First-principles data

ordered In0.75Al0.25As (space group #160) by HISS => theoretical lowest direct bandgap 1.272 eV
YLu2F3Br6 (space group #12) by CAM-B3LYP+SOC => theoretical lowest direct bandgap 8.083 eV
ordered Ge0.5Si0.5C (space group #115), at a pressure of 4 GPa by HSE06 => theoretical lowest direct bandgap 2.667 eV
ScInS2 (space group #194), ε_biax = -4.5% in the (0001) plane by r2SCANh (remark: doubtful) => theoretical lowest direct bandgap 2.231 eV
ordered CuIn0.5Ga0.5SeTe (space group #5) by HSE06 => theoretical lowest direct bandgap 1.013 eV
CaGeCl4 (space group C2/m) by HSE06 => theoretical lowest direct bandgap 4.120 eV
KSnH (space group #40) by HSE06 => theoretical lowest direct bandgap 0.948 eV
Ag2CdHfSe2Te2 (space group Fmm2) by HSE06 => theoretical lowest direct bandgap 1.710 eV
BaPbTe2 (space group #166) by GLLB-SC => theoretical lowest direct bandgap 2.935 eV
TaGaSeCl4 (space group C2), -3% uniaxial strain along [100], other dimensions held by M05-2X => theoretical lowest direct bandgap 4.817 eV
Ga3P2Sb (space group I-4m2), at 6 GPa by LDA => theoretical lowest direct bandgap 0.579 eV [observed: Ga3P2Sb (alloy, F-43m): band gap 1.65 eV (film)]
chalcopyrite copper indium telluride by revM06 => theoretical lowest direct bandgap 2.508 eV [observed: band gap 0.95 eV (chalcopyrite, 298 K)]
calcium chloride (CaCl2) (space group #166) by M05 => theoretical lowest direct bandgap 7.784 eV [observed: CaCl2 (Pnnm): band gap 10.5 eV (single crystal, XPS and quantum yield)]
In3Ga2Al2Sb7 (space group #160) by HSE06 => theoretical lowest direct bandgap 0.562 eV
Sr3Sc2O6 (space group #139) by r2SCAN+rVV10 => theoretical lowest direct bandgap 2.982 eV
NaLi2Zr3Rh3Sn3 (space group Imm2), at 3 GPa by r2SCAN+rVV10+SOC => theoretical lowest direct bandgap 1.531 eV